| formula | space group | theory | remark | result | measured |
|---|---|---|---|---|---|
| rhombohedral C1 Cr2 O1 | No. 166 | PET-OMat-S (machine-learned potential) | not the ground state | elastic stiffness coefficient c44 112.4 GPa; Poisson's ratio (Hill) 0.189; longitudinal acoustic velocity (polycrystalline average) 7.365 km/s; S-wave velocity of the polycrystalline material 4.560 km/s; Debye characteristic temperature from elastic data 691.4 K | - |
| rhombohedral Ag1 Al1 Ga1 | No. 166 | PET-OMat-S (machine-learned potential) | - | elastic stiffness coefficient c44 7.83 GPa | - |
| Hf8Al2C3N3 | P-3m1 | MACE-MPA-0 (machine-learned potential) | - | elastic stiffness coefficient c44 121.2 GPa | - |
| fcc Cu | - | GGA-PBEsol | - | elastic stiffness coefficient c44 91.68 GPa | C44 = 75 GPa (single crystal, 300 K) |
| tetragonal Pt1 Ru1 Si2 Ti1 | No. 119 | PET-OMat-S (machine-learned potential) | - | elastic stiffness coefficient c44 41.54 GPa; Poisson's ratio (Hill) 0.343; longitudinal acoustic velocity (polycrystalline average) 5.554 km/s; S-wave velocity of the polycrystalline material 2.716 km/s; Debye characteristic temperature from elastic data 365.4 K | - |
| hcp Pt | P63/mmc | GGA-PBEsol | - | elastic stiffness coefficient c44 19.48 GPa | - |
| trigonal Cr1 Hf1 N3 Zr1 | No. 156 | PET-OMat-S (machine-learned potential) | - | elastic stiffness coefficient c44 156.7 GPa; Poisson's ratio (Hill) 0.241; longitudinal acoustic velocity (polycrystalline average) 6.538 km/s; S-wave velocity of the polycrystalline material 3.820 km/s; Debye characteristic temperature from elastic data 570.5 K | - |
| rock-salt ZrN | - | r²SCAN | - | elastic stiffness coefficient c44 124.0 GPa; Poisson's ratio (Hill) 0.253; longitudinal acoustic velocity (polycrystalline average) 8.076 km/s; S-wave velocity of the polycrystalline material 4.646 km/s; Debye characteristic temperature from elastic data 669.7 K | C44 = 138 GPa (295 K, neutron scattering), Poisson's ratio = 0.22 (sound velocity), Debye temperature = 515 K (B1, calorimetric, computed per mole of metal atoms, not per mole of all atoms, low-temperature specific heat) |
| La3Sn | Pm-3m | r²SCAN | - | elastic stiffness coefficient c44 28.66 GPa; Poisson's ratio (Hill) 0.272; longitudinal acoustic velocity (polycrystalline average) 3.303 km/s; S-wave velocity of the polycrystalline material 1.848 km/s; Debye characteristic temperature from elastic data 192.8 K | - |
| trigonal C4 Nb1 Si3 | No. 156 | PET-MAD-S 1.6 (machine-learned potential) | - | elastic stiffness coefficient c44 84.97 GPa; Poisson's ratio (Hill) 0.244; longitudinal acoustic velocity (polycrystalline average) 9.559 km/s; S-wave velocity of the polycrystalline material 5.562 km/s; Debye characteristic temperature from elastic data 818.8 K | - |
| tetragonal Al1 Au1 Ca2 O4 | No. 123 | MACE-MPA-0 (machine-learned potential) | - | elastic stiffness coefficient c44 26.29 GPa | - |
| Cd2SeTe | P3m1 | bond-order (force field) | - | elastic stiffness coefficient c44 18.58 GPa; Poisson's ratio (Hill) 0.319; longitudinal acoustic velocity (polycrystalline average) 3.394 km/s; S-wave velocity of the polycrystalline material 1.751 km/s; Debye characteristic temperature from elastic data 186.5 K | - |
| ZrCd3 | Pm-3m | r2SCAN+rVV10 | - | elastic stiffness coefficient c44 59.53 GPa; Poisson's ratio (Hill) 0.329; longitudinal acoustic velocity (polycrystalline average) 4.015 km/s; S-wave velocity of the polycrystalline material 2.027 km/s; Debye characteristic temperature from elastic data 245.8 K | - |
| trigonal Cu1 Fe8 Ni3 | No. 164 | EAM (force field) | - | elastic stiffness coefficient c44 35.87 GPa; Poisson's ratio (Hill) 0.368; longitudinal acoustic velocity (polycrystalline average) 4.736 km/s; S-wave velocity of the polycrystalline material 2.167 km/s; Debye characteristic temperature from elastic data 321.9 K | - |
| hexagonal N3 Ta2 Zr1 | No. 187 | PET-OMat-S (machine-learned potential) | - | elastic stiffness coefficient c44 145.5 GPa; Poisson's ratio (Hill) 0.299; longitudinal acoustic velocity (polycrystalline average) 6.104 km/s; S-wave velocity of the polycrystalline material 3.269 km/s; Debye characteristic temperature from elastic data 482.1 K | - |
| FePd2Ni3 | P4mm | MACE-MPA-0 (machine-learned potential) | - | elastic stiffness coefficient c44 116.1 GPa; Poisson's ratio (Hill) 0.318; longitudinal acoustic velocity (polycrystalline average) 5.388 km/s; S-wave velocity of the polycrystalline material 2.785 km/s; Debye characteristic temperature from elastic data 397.5 K | - |
| δ-NbN | - | GGA-PBEsol | doubtful: the cell's symmetry or starting geometry may have kept it from a lower structure | elastic stiffness coefficient c44 91.19 GPa | C44 = 117 GPa (295 K, neutron scattering) |
| tetragonal ordered Ga0.2Al0.8 | No. 139 | MACE-MPA-0 (machine-learned potential) | - | elastic stiffness coefficient c44 18.50 GPa | - |
| IrNi3Si8 | R-3m | MACE-MPA-0 (machine-learned potential) | - | elastic stiffness coefficient c44 45.33 GPa; Poisson's ratio (Hill) 0.382; longitudinal acoustic velocity (polycrystalline average) 6.133 km/s; S-wave velocity of the polycrystalline material 2.684 km/s; Debye characteristic temperature from elastic data 374.3 K | - |
| CuPt-ordered In0.5Ga0.5Sb | - | PET-OMat-S (machine-learned potential) | - | elastic stiffness coefficient c44 18.36 GPa; Poisson's ratio (Hill) 0.278; empirically estimated Vickers hardness 3.095 GPa; longitudinal acoustic velocity (polycrystalline average) 3.537 km/s; S-wave velocity of the polycrystalline material 1.960 km/s; Debye characteristic temperature from elastic data 202.0 K | - |
| rhombohedral Ag1 Co2 Cu3 Sb2 | No. 160 | MACE-MPA-0 (machine-learned potential) | - | elastic stiffness coefficient c44 18.48 GPa | - |
| rhombohedral ordered InTe0.5Se0.5 | No. 160 | PET-MAD-S 1.6+D3(BJ) (machine-learned potential) | - | elastic stiffness coefficient c44 9.34 GPa | - |
| MgCd2ZnO4 | P3m1 | SevenNet-0 (machine-learned potential) | - | elastic stiffness coefficient c44 19.63 GPa; Poisson's ratio (Hill) 0.387; longitudinal acoustic velocity (polycrystalline average) 5.006 km/s; S-wave velocity of the polycrystalline material 2.148 km/s; Debye characteristic temperature from elastic data 295.6 K | - |
| rhombohedral B1 In1 N1 P1 | No. 160 | PBE+D3(BJ) | - | elastic stiffness coefficient c44 51.84 GPa | - |